Calculated properties

With r²SCAN, we obtain for Ru2CoAl4 (R-3m) (+2% axial strain in the [11-20] direction) (remark: without LO-TO splitting) a highest zone-center phonon of 356 cm⁻¹.
With HSEsol, we obtain for ScNbO4 (Cmc2_1) (+2.4% equibiaxial strain in (001), other strain components zero) (remark: without LO-TO splitting) a highest zone-center phonon of 970 cm⁻¹.
With HSE, we obtain for K2CN2 (C2/m) a theoretical smallest direct gap of 4.460 eV.
With GGA-PBEsol, we obtain for ZrNbGe2Sb2 (P4mm) (-3% isotropic strain within the (001) plane) a volume of 18.8 Å³ per atom.
With SevenNet-l3i5 (machine-learned potential), we obtain for IrPtSi2 (Pmn2_1) a formation energy of -0.67 eV per atom.
Calculations on ordered Ta0.5Nb0.5As2 (Cm) (+1.5% axial strain in the [001] direction) with GAM yield an energy relative to the unstrained cell of 2.398 meV/atom and a uniaxial stress, positive in tension of 3.142 GPa.
With r²SCAN, we obtain for CsAgTe (P63/mmc) a volume of 37.8 Å³ per atom.
With GGA-PBEsol, we obtain for NiPd4Al5 (P4/mmm) a phonon-limited resistivity at 300 K of 8.3 μΩ cm.
Calculations on Pb2GeSSe5 (P3m1) with r2SCAN+rVV10 yield a formation energy of -0.10 eV per atom.
Calculations on SrSbBiO6 (P312) (+3% axial strain in the [11-20] direction) with r²SCAN yield a volume of 15.4 Å³ per atom.
With optB88-vdW, we obtain for LiCa3Ru2Ga6 (R3m) (remark: doubtful: it includes the strain energy of another functional's geometry) an energy of mixing from Ca2RuGa3 and Li2RuGa3 in the R-3m structure of 6.680 meV/atom.
Calculations on HfIrCuAl (F-43m) with DFT-LDA yield a formation energy of -0.65 eV per atom.
Calculations on ordered Cd0.375Hg0.25Zn0.375S (P3m1) (at p = 1.5 GPa) with HSE yield a volume of 23.0 Å³ per atom.
Calculations on ordered Ga0.5Al1.5PBi (R3m) with N12 yield a volume of 25.3 Å³ per atom.
With GAM, we obtain for Ca4Pt (P2/m) a volume of 36.9 Å³ per atom.
With HSE, we obtain for FrCs3I4 (Cmmm) an elastic Debye temperature of 87.39 K.
With GGA-PBEsol, we obtain for La2ZnHfO6 (R-3) (remark: without LO-TO splitting) a highest zone-center phonon of 703 cm⁻¹.
Calculations on In3Bi3S2Se2Te5 (Cm) with PET-MAD-S 1.6+D3(BJ) (machine-learned potential) yield a volume of 30.0 Å³ per atom.
With HSE, we obtain for Ga7PSb6 (I-4m2) (using the Al7PSb6 cell parameters) a theoretical smallest direct gap of 0.648 eV.
Calculations on Y2Ni2Ga (Immm) (+0.75% biaxial strain in the (001) plane) with DFT-LDA yield a density of states within about 0.2 eV of the Fermi level of 0.671 states/eV per atom, an energy relative to the unstrained cell of 0.939 meV/atom and a mean in-plane stress, positive in tension of 1.233 GPa.
With GGA-PBEsol, we obtain for CeFeGe3 (I4mm) (-2% axial strain in the [001] direction) a lowest optical phonon at the zone centre (negative if imaginary) of 110.5 cm⁻¹.
Calculations on ordered AgBr0.75I0.25 (Pm-3m) with r2SCAN+SOC yield a theoretical band gap of 1.01 eV. As measured, AgBr0.75I0.25 (alloy, Fm-3m) has a band gap of 2.45 eV (4.2 K, analysis of the indirect optical absorption edge).
Calculations on TaPt2 (I4/mmm) with HSE yield a formation energy of -0.94 eV per atom.
Calculations on Cu3AuSn4Sb4 (P-43m) with AM05 yield a volume of 23.3 Å³ per atom.
Calculations on ordered Ge0.5Si0.5O2 (Cmmm) (at p = 4 GPa) with GGA-PBEsol yield a volume of 8.5 Å³ per atom.
With r²SCAN, we obtain for RbIrF6 (R-3m) (on the lattice of KIrF6) (remark: without LO-TO splitting) a highest zone-center phonon of 674 cm⁻¹.
Calculations on SrAgI5Br (P1) with GGA-PBEsol yield a volume of 40.4 Å³ per atom.
With r²SCAN, we obtain for Mn2CoZn (P4mm) (-1.5% isotropic strain within the (100) plane) (remark: without LO-TO splitting) a highest zone-center phonon of 260 cm⁻¹.
With GGA-PBEsol, we obtain for Ag2Si (P4/nmm) a theoretical band gap of 0.00 eV.
With DFT-LDA, we obtain for SnGe5S2Te4 (Cm) (-1% uniaxial strain along [100]) a theoretical band gap of 0.46 eV.
With GGA-PBEsol, we obtain for LuTaGe4 (Amm2) (remark: doubtful: it relaxed to a cell whose proportions differ from the given one's by over 8%) a lowest optical phonon at the zone centre (negative if imaginary) of 79.09 cm⁻¹.
Calculations on Mg2NiO3 (Immm) (-1.5% axial strain in the [100] direction) with r²SCAN yield a highest zone-centre vibration of the computed cell of 574.9 cm⁻¹, a largest spin moment on one atom of 1.635 μB, an energy relative to the unstrained cell of 2.096 meV/atom and a uniaxial stress, positive in tension of -4.911 GPa.